Simulation summary

Crystal; Space group; Case; Functional; Remark; Result; experiment
alpha-potassium lutetium tungstate; -; -; DFT (LDA); the highest polar mode's; zone-center transverse-optic mode frequency ωTO 924 cm⁻¹; -
K2AgIn3Se6; C2/c, No. 15; using the r2SCAN-rVV10 relaxed structure; G₀W₀@HSE06; -; calculated electronic band gap 2.7 eV; -
scheelite lithium gadolinium fluoride; -; -; DFT-PBE; -; B0 74 GPa; bulk modulus = 76 GPa (Birch-Murnaghan fit)
pyrochlore Cd2Re2O7; -; -; HSE06+D3; -; net magnetic moment μ 0.4 μB/atom; -
sulvanite Cu3NbSe4; P-43m; on the r2SCAN structure; GLLB-SC; -; calculated lowest direct bandgap 2.79 eV; smallest direct gap = 2.45 eV (powder, optical absorption)
orthorhombic zinc silicon nitride; Pna2_1, No. 33; -; vdW-DF2; -; calculated electronic band gap 3.0 eV; -
zinc-blende BP; F-43m; -; r2SCAN+D4; -; "stiffness matrix element C33 366 GPa; stiffness matrix element C44 201 GPa; stiffness matrix element C66 201 GPa"; C44 = 160 GPa (zincblende, 298 K, Brillouin scattering)
Ag2MoO4; Fd-3m; -; r2SCAN+D3; D3 may have made this false; unit cell dimension a 9.248 Å; a = 9.28 Å (H1_1 (spinel type), diffraction)
L12 FeNi3; Pm-3m; -; DFT-HSE06; -; "spin moment of iron 3.56 μB; spin moment of nickel 1.00 μB"; ordered moment = 3.1 μB (single crystal, for Fe, 300 K, atomically ordered, neutron scattering), ordered moment = 0.6 μB (for Ni, ordered alloy, neutron diffraction and magnetization)
europium oxysulfate (Eu2O2(SO4)); C2/c, No. 15; -; B3LYP; -; E_form -2.5 eV per atom; -
α-zirconium tungstate; -; -; MS2; -; "stiffness matrix element C33 152 GPa; stiffness matrix element C44 27.3 GPa; stiffness matrix element C66 27.3 GPa"; C44 = 26.2 GPa (alpha, cubic, single crystal, 300 K, pulse-echo ultrasound)
LiAl(PO4)(OH); P-1; -; DFT-HSE06; -; "unit cell dimension a 5.034 Å; unit cell dimension b 5.196 Å; c lattice constant 7.055 Å; unit cell angle ∠(b, c) 106.56 deg; β 109.27 deg; lattice angle γ 97.90 deg"; a = 5.18, b = 7.15, c = 5.04 Å (triclinic montebrasite, structure determination from earlier work, on the paper's own axes)
thallium gallium telluride (TlGaTe2); I4/mcm, No. 140; -; HSE06+D3; -; "unit cell dimension a 8.269 Å; c lattice constant 6.736 Å"; a = 8.429 Å
KAl3(SO4)2(OH)6; R-3m, No. 166; -; MS2; -; B0 61 GPa; -
β-germanium disulfide; -; -; optB88-vdW; -; E_form -0.3 eV per atom; formation enthalpy = -0.431 eV per atom (at 298 K, by fluorine bomb calorimetry)
manganese germanium diphosphide chalcopyrite; -; -; OFR2; in its own antiferromagnetic order; net magnetic moment μ 0.0 μB/atom; -